First-principles data

[DFT (PBEsol)] LuIn2AuO6 (space group P-1): cell volume per atom = 12.6 Å3/atom
[DFT (r2SCAN)] InGa3N4 (space group P-4m2), +2.25% uniaxial strain along [100]: energy relative to the unstrained structure = 4.656 meV atom⁻¹, uniaxial tensile stress (negative in compression) = 5.298 GPa
[RPA@r2SCAN] MnNiSi₄ (space group P4/mmm): enthalpy of formation = -0.17 eV per atom
[DFT-LDA] ordered Si₀.₅Ge₀.₅ (space group Cm), P = 3 GPa (remark: without LO-TO splitting): top zone-centre optical mode = 504 cm⁻¹ [experiment: Si0.5Ge0.5 (diamond-type random alloy, Fd-3m): highest zone-centre phonon = 490 cm⁻¹ (film, 300 K, Raman scattering)]
[MACE-MPA-0 (machine-learned potential)] MoV₆ (space group R3̄), (0001)-plane biaxial strain: +1.5% (remark: without LO-TO splitting): top zone-centre optical mode = 244 cm⁻¹
[hybrid DFT (HSE06)] BaI₆LaNa (space group P3) (remark: without LO-TO splitting): top zone-centre optical mode = 103 cm⁻¹
[DFT (PBEsol)] AlGaInP₃ (space group Cmc2₁) (remark: doubtful): static dielectric constant ε_0 = 12.2
[PET-OMAD-S (machine-learned potential)] Sc2Sb (space group P4/nmm): cell volume per atom = 22.4 Å3/atom [experiment: volume = 23.09 Å³/atom (293 K, diffraction)]
[hybrid DFT (HSE06)] AcCuO₆S (space group P312): cell volume per atom = 12.0 Å3/atom
[DFT-LDA] ordered MgAs₀.₅P₃.₅ (space group P1): calculated band gap E_g = 0.18 eV
[DFT (PBEsol)] Al₂LaO₆Y (space group R3̄) (remark: without LO-TO splitting): top zone-centre optical mode = 643 cm⁻¹
[r2SCAN+rVV10] ordered Ge₀.₁₂₅Si₀.₈₇₅ (space group P4̄m2), -3% axial strain in the [001] direction: energy relative to the unstrained structure = 7.354 meV atom⁻¹, uniaxial tensile stress (negative in compression) = -3.743 GPa
[DFT-LDA] CoFeNi (space group I4mm): DOS within ~0.2 eV of E_F = 1.208 states/eV per atom, mean Fermi speed = 2.559 10⁵ m/s, degree of spin polarisation around E_F = -60.09 %, highest spin moment of any atom = 2.354 μB
[PET-OMat-S (machine-learned potential)] AgCo₂Ru (space group P3m1): elastic constant C44 = 49.16 GPa, Voigt-Reuss-Hill Poisson ratio ν_VRH = 0.319, v_L (polycrystal) = 5.078 km/s, v_t (polycrystal) = 2.620 km/s, θ_D from the mean sound velocity = 367.3 K
[PET-OMat-S (machine-learned potential)] NiPd3In2 (space group P-3m1), on the lattice of NiCu3In2 (remark: without LO-TO splitting): top zone-centre optical mode = 233 cm⁻¹
[AM05] BaNbBiO6 (space group P312): cell volume per atom = 17.0 Å3/atom
[vdW-DF2] SnB2O3F2 (space group P31m) (remark: without LO-TO splitting): top zone-centre optical mode = 935 cm⁻¹
[r2SCAN+D3(BJ)] Bi₂SeTe₂ (space group C2/m): cell parameter a = 7.452 Å, cell parameter along the b axis = 4.301 Å, lattice constant c = 10.58 Å, ρ = 7.575 g cm⁻³, average nearest-neighbour interatomic distance = 3.050 Å, average distance from Se to its 6 nearest neighbors = 3.095 Å [experiment: Bi2SeTe2 (kawazulite, R-3m): density = 7.5 g/cm³]
[hybrid DFT (HSE06)] BSi2As (space group I-42d), +1.5% biaxial strain in the (001) plane, other dimensions held (remark: without LO-TO splitting): top zone-centre optical mode = 742 cm⁻¹
[hybrid DFT (HSE06)] LiInTe2 (space group P-3m1), +0.75% uniaxial strain along [11-20]: cell volume per atom = 27.0 Å3/atom
[hybrid DFT (HSE06)] LaZnGa3 (space group I-4m2): calculated band gap E_g = 0.00 eV
[DFT (r2SCAN)] wurtzite InP (space group P6₃mc), +0.75% axial strain in the [11̄00] direction: calculated direct band gap = 1.069 eV [experiment: InP (P63mc): band gap = 1.42 eV (nanostructure, 300 K, photoluminescence)]
[DFT (PBEsol)] As₄BeGe₂Zn (space group I4̄), applied [100]–[001] shear of +4.5%: lowest zone-center optical phonon frequency (negative if imaginary) = 80.09 cm⁻¹
[DFT (PBEsol)] Cu₂LaP₂ (space group P3̄m1): elastic constant C33 = 196.5 GPa, elastic constant C44 = 25.32 GPa, direction-averaged Drude plasma frequency = 4.244 eV, intraband plasma frequency ω_p (E ∥ ab) = 4.274 eV, free-carrier plasma energy in the c direction = 4.183 eV, direction-averaged ρλ = 13.23 10⁻¹⁶ Ω m²
[DFT (r2SCAN)] AlGaNP (space group I4̄m2): DOS within ~0.4 eV of E_F = 0.285 states/eV per atom, highest Gamma-point phonon wavenumber of the calculated cell = 486.9 cm⁻¹
[DFT (r2SCAN)] Ba₂CuO₂Se (space group P4/mmm) (remark: doubtful): DOS within ~0.4 eV of E_F = 0.366 states/eV per atom
[PET-OMat-S (machine-learned potential)] wurtzite ZnO (space group P63mc), +1% uniaxial strain along [11-20]: lattice thermal conductivity at 300 K, averaged over x, y and z = 44.75 W/(m·K), 300 K lattice thermal conductivity (LTC) transverse to the c axis = 42.13 W/(m·K), phonon thermal conductivity along the c-axis at 300 K = 50.00 W/(m·K), lattice thermal conductivity (κ_xx + κ_yy + κ_zz)/3 at 300 K with one isotope per element = 48.79 W/(m·K) [experiment: unstrained ZnO (P63mc): thermal conductivity = 54 W/(m K) (single crystal, along c, 300 K); unstrained ZnO (wurtzite, P63mc): thermal conductivity = 60 W/(m K) (300 K), thermal conductivity = 60 W/(m K) (in the basal plane)]
[HSE06+D3] AlTe (space group P3̄m1): calculated direct band gap = 2.318 eV
[DFT-LDA] Al₂MgSe₄ (space group I4̄2m), (001)-plane biaxial strain: -1.5%: energy relative to the unstrained structure = 3.088 meV atom⁻¹, mean in-plane stress (negative in compression) = -1.344 GPa
[optB88-vdW] CaS₂Sn (space group P4/mmm): lowest zone-center optical phonon frequency (negative if imaginary) = 65.12 cm⁻¹
[LAK] NbMoPd (space group P4/nmm): DOS within ~0.2 eV of E_F = 0.595 states/eV per atom
[DFT (PBEsol)] BaSr2Cu3O6 (space group C2/m): cell volume per atom = 13.6 Å3/atom